Simulation summary

## interstitial H in amorphous InGaZnO4 of low density (4.75 g/cm³), 168-atom sample no. 8, Fermi level at the conduction band minimum, against ½H2
HSE06 results
remark: a learned potential made the glass; not checked against measurements
minimum formation energy among the sites for charge +1: -1.33 eV
energy of formation at the most favourable site (charge -1, only the hydride included at -1): 0.27 eV

## Ru in #194, Ti_Ru–Ti_Ru defect pair, separated by 5.06 Å in a supercell with 96 lattice sites, nominal site-to-site distance 5.06 Å, 1 host atom adjacent to both
r2SCAN results
remark: this method missed its lab check on indium's pairs in Cu and Ag
binding energy of the complex (positive if association is favoured): -0.012 eV

## amorphous MoO3 with 4.1 OH/nm² (model of the native oxide on Mo), reaction O-[C6H11]* + MoO2Cl2 → O-MoO2Cl* + [C6H11]Cl at a full inhibitor layer of 3-hexyne (bound by hexyne + H* → C6H11*; 2.7 per nm²), less one molecule per cell,, 1.46 nm² periodic slab, gas held at 10 Pa
transition-state theory on optB88-vdW//r2SCAN+rVV10 results
remark: not checked against measurements; an unconfirmed saddle; one patch of a glass that a learned potential made; with estimated vibrations
log10(k/s⁻¹) from the adsorbed state at 400 °C: -2.7

## NiSi in Pnma, W on Ni's site
RPBE results
remark: not checked against measurements
ΔE_f relative to the most stable W site (Ni-rich limit set by E_f = 0 for a native defect): 0.00 eV
ΔE_f relative to the most stable W site (Si-rich limit set by E_f = 0 for a native defect): 0.00 eV
relative formation energy of W (most stable site = 0) at chemical potentials midway between the two limits: 0.00 eV

## magnesium-doped HfO2 in the polar Pca2_1 phase, Mg on 6.25% of cation sites with compensating V_O on 3.12% of O sites, ε_biax = +2%, (111) film, one Hf30Mg2O62 SQS, monodomain, axes: 1 long, 3 along P (P = 0 in fluorite)
PBEsol results
remark: not checked against measurements
out-of-plane d33,f of a substrate-clamped film: 4.79 pm/V

## oxygen vacancy after H addition in the near-interface region of Al2O3 (amorphous) on In2O3(001) (bixbyite), depth into In2O3 (bixbyite) from interface 1: 4.7 Å
HISS results
remark: one site in one model; the passivant doesn't stay bonded at the defect; its depth differs with its charge; the same calculation in HSE06 missed its lab check
ε(+3/+1) relative to the valence band maximum of bixbyite In2O3: 2.70 eV

## cleavage of iodine from surface-bound MoI4, with MoI3 and I both staying adsorbed, on Mo3Si(110) terminated by silicon
RPBE//rev-vdW-DF2 results
remark: this method puts whole depositions too far uphill
reaction energy with each species adsorbed separately: -0.79 eV

## a free-standing (100) film of 6 cation layers cut from body-centred tetragonal (P42/mnm) ZnO, indexed on a 5.5 × 5.5 × 3.3 Å cell, bare
r2SCAN on r2SCAN+rVV10 geometries results
remark: not checked against measurements
surface energy per unit area (mean of both faces): 0.77 J m-2
ΔE vs. bulk WZ (P63mc): 208.4 meV per cation
energy of the crystal that it was cut from relative to the bulk wurtzite (P63mc) phase: 65.5 meV per cation
vacuum-level difference ΔE_vac between the two sides (absolute value): 0.01 eV

## GaMgY in #189
r2SCAN results
lattice constant a: 7.274 Å
c: 4.417 Å
measured: a = 7.269, c = 4.42 Å (293 K, diffraction)

## gas-phase dissociation ZnMe2(SMe2) → ZnMe2 + Me2S
ωB97M-V//ωB97X-D3(BJ) results
remark: not checked against measurements
bond strength (BDE, 0 K): 0.21 eV

## CH3C(C)CH3* decomposition to CH3C(C)CH2* + H* over Mo/N-terminated β-Mo2N(001)
r2SCAN+rVV10//rev-vdW-DF2 results
remark: the same calculation in rev-vdW-DF2 missed its lab check
activation barrier relative to the adsorbed reactant: 0.74 eV

## gas-phase dissociative ionization e⁻ + In(MeCp)Me → In(MeCp)⁺ + CH3 + 2 e⁻
B2GP-PLYP-D3(BJ)//ωB97X-D3(BJ) results
remark: not checked against measurements; a structure keeps a stray imaginary mode
thermodynamic threshold energy at 0 K: 7.61 eV

## amorphous Ga-Zn mixed oxide with a molar Ga-to-Zn ratio of 5:1, O atom (bonded to 3 Ga; 3.85 Å from the defect) at interstitial H (charge +1; as a hydroxyl; nearest metals Zn at 2.4 Å, Ga at 2.6 Å, Ga at 2.6 Å, Zn at 2.8 Å and Zn at 2.8 Å)
r2SCAN results
remark: such values missed their lab check; a learned potential made the glass
C_Q (e²qQ/h) of ¹⁷O: 5.20 MHz
asymmetry parameter of the nuclear quadrupole interaction: 0.57

## SiH2(NHtBu)2 adsorbed on bare CoSi2(111), ending in a Si-Co-Si trilayer, coverage 0.91 per nm², intact
r2SCAN+rVV10 results
remark: at best metastable, as a reacted form is lower in r2SCAN+rVV10
net Bader charge of the adsorbate: -0.04 e
change in work function on adsorption (ΔΦ): -1.45 eV

## Ti5Si3 in P63/mcm, W migration by the vacancy mechanism, on Ti's site, paired with a vacancy of Ti
r2SCAN results
remark: not checked against measurements
E_b(solute–vacancy), with E_b > 0 for attraction: 0.05 eV

## CHNC(CH3)NC adsorbate on Co(0001)
optB88-vdW//rev-vdW-DF2 results
remark: the same calculation in rev-vdW-DF2 missed its lab check; some starts fell apart, so it may be short-lived
reaction energy to form it from the gases CH4, NH3 and H2: 5.16 eV